DFT results

TaPO<sub>5</sub> (P4/nmm)
functional: PET-MAD-S 1.6 (machine-learned potential)
average volume per atom: 11.9 Å^3/atom
lab value: TaPO5 (P21/c): volume = 14.08 Å³/atom (diffraction)